First-principles data

1. AlWSe$_{2}$S$_{2}$ [Cmmm, no. 65]: r2SCAN+SOC density of states within about 0.4 eV of the Fermi energy 0.531 states/eV per atom
2. iron monoboride [P-6m2, no. 187], +2.25% biaxial strain in the (11-20) plane: DFT-LDA V/N 8 A^3/atom; vs experimental value: unstrained FeB (Pnma): volume = 8.23 Å³/atom (300 K, diffraction)
3. InAlSb2 [P-4m2], at 1 GPa: HSE06 hybrid DFT calculated band-gap energy 1.3 eV
4. WMo$_{3}$S$_{12}$ [P1, no. 1]: r2SCAN meta-GGA ΔH$_{f}$ -0.5 eV per atom
5. Zn$_{3}$Mg$_{4}$O$_{7}$ [I4/mmm, no. 139]: AM05 (remark: doubtful: it includes the strain energy of another functional's geometry) ΔH$_{f}$ -2.2 eV per atom
6. Ag$_{2}$IrRuLa$_{4}$ [Pm, no. 6]: r2SCAN meta-GGA ΔH$_{f}$ -0.5 eV per atom
7. SrAsH [P2$_{1}$/m, no. 11], +1.6% biaxial strain in the (010) plane, other dimensions held: DD-RSH-CAM calculated band-gap energy 1.5 eV
8. hcp calcium metal: PET-OMAD-S (machine-learned potential) arithmetic mean of the Voigt and Reuss shear moduli 7.95 GPa, VRH-averaged elastic modulus E 20.78 GPa, total energy with respect to the face-centered cubic phase 5.24 meV per atom, Hill-averaged Poisson ratio 0.306, speed of sound (longitudinal, polycrystalline) 4.170 km/s, speed of sound (shear waves, polycrystal) 2.203 km/s; vs experimental value: Ca (Fm-3m): transverse speed of sound = 2.49 km/s; Ca (fcc, Fm-3m): shear modulus = 7.36 GPa (298 K, annealed), Young's modulus = 21 GPa, Poisson's ratio = 0.31 (polycrystal); Ca (α (Cu type, fcc), Fm-3m): longitudinal speed of sound = 4180 m/s
9. RbTlSb2S4 [C2]: r2SCAN meta-GGA V/N 31 A^3/atom
10. MnFe2Co3 [P4/mmm], -2.4% biaxial strain in the (110) plane: HSE06 hybrid DFT density of states within about 0.2 eV of the Fermi energy 0.186 states/eV per atom, degree of spin polarisation around E$_{F}$ -0.66 %, largest atomic spin magnetic moment 3.595 Bohr magnetons, strain energy 16.58 meV per atom, avg. in-plane stress (+ = tension) -9.651 GPa
11. D019 YMg$_{3}$: r2SCAN meta-GGA ab-plane electron-phonon resistivity at room temperature 30.27 μΩ·cm, phonon-limited resistivity along the c axis at room temperature 33.00 μΩ·cm, EPC constant λ 0.363, electron mean free path (EMFP) at room temperature 5.725 nm
12. Cd$_{3}$BeSTe$_{3}$ [P3m1, no. 156]: HSE06 hybrid DFT ΔH$_{f}$ -0.4 eV per atom